1. Sc3AgIn2 (space group P4/mmm): N12 ΔHf -0.36 eV atom⁻¹
2. OsAlO4 (space group P21/c): rev-vdW-DF2 (remark: doubtful: it includes the strain energy of another functional's geometry) ΔHf -1.97 eV atom⁻¹
3. PdAuNiSn2 (space group P3m1, No. 156): MS1 calculated VBM–CBM gap 0.00 eV
4. NaNbO2 (space group P63/mmc, No. 194): WC cell volume per atom 11.1 Å^3/atom [observed: volume = 11.01 Å³/atom (diffraction)]
5. HfZr3In2 (space group P-3m1, No. 164): PBEsol longitudinal wave velocity of the polycrystalline aggregate 4.505 km/s, transverse elastic wave velocity in the polycrystal 2.410 km/s, Debye temperature from elastic wave velocities 288.4 K
6. AgSbF4 (space group P4/mmm, No. 123): TPSSh calculated smallest valence-to-conduction band gap at the same k-point 2.991 eV
7. pyrite-type germania: r2SCAN Poisson's ratio (Voigt–Reuss–Hill average) 0.244, longitudinal wave velocity of the polycrystalline aggregate 8.761 km/s, transverse elastic wave velocity in the polycrystal 5.096 km/s, Debye temperature from elastic wave velocities 819.8 K [observed: GeO2 (amorphous): Poisson's ratio = 0.192; GeO2 (rutile, P42/mnm): longitudinal speed of sound = 8.56 km/s (293 K, Hill average of single-crystal elastic constants, ultrasonic pulse), transverse speed of sound = 4.9 km/s (298 K), Debye temperature = 773.3 K (293 K, from elastic constants, Hill average of single-crystal elastic constants, ultrasonic pulse)]
8. Al4PAsSb2 (space group R3m, No. 160): PBEsol (remark: doubtful) electron effective mass 0.17 mₑ
9. Ga2SbAs (space group P3m1), 3 + 3 superlattice: r2SCAN mean κ_lat (T = 300 K) 18.62 W/(m K), κph(300 K) perpendicular to the c axis 21.33 W/(m K), c-axis component of the lattice thermal conductivity tensor at 300 K 13.19 W/(m K), Tr(κL)/3 at 300 K with zero isotopic mass variance 19.01 W/(m K)
10. BaLaAu2Sn2 (space group P-3m1, No. 164), +0.5% uniaxial strain along [0001]: r2SCAN mean lateral strain ε_lat -0.115 %
11. MgIrNi2C (space group P4/mmm): PBEsol (remark: doubtful: two programs disagree under PBEsol; without LO-TO splitting) top zone-centre optical mode 665 cm⁻¹
12. MgGa2HfO6 (space group R3), -1.2% uniaxial strain along [11-20]: r2SCAN unit-cell parameter a 5.140 Å, c lattice constant 13.81 Å, mass density 6.968 g/cc, nearest-neighbor distance averaged over all atoms 1.942 Å, minimum first-shell distance around Hf 2.018 Å, longest center-to-vertex distance in the Hf coordination polyhedron 2.162 Å
13. Cr6Al2GaC3 (space group C2/m, No. 12): r2SCAN (remark: doubtful) mixing energy relative to Cr2AlC and Cr2GaC in the R-3m structure 11.87 meV per atom
14. TiRuC (space group Pmn21, No. 31): LDA cell volume per atom 11.4 Å^3/atom
15. MoIr2Si2 (space group P-3m1): PBEsol average DOS within approximately ±0.2 eV of the Fermi level 0.785 states/eV per atom, G_Hill 70.22 GPa, VRH-averaged elastic modulus E 191.6 GPa, C11 368.7 GPa, C12 179.5 GPa, C13 179.2 GPa
16. HfZrWC2 (space group R3m, No. 160): HSEsol cell volume per atom 13.4 Å^3/atom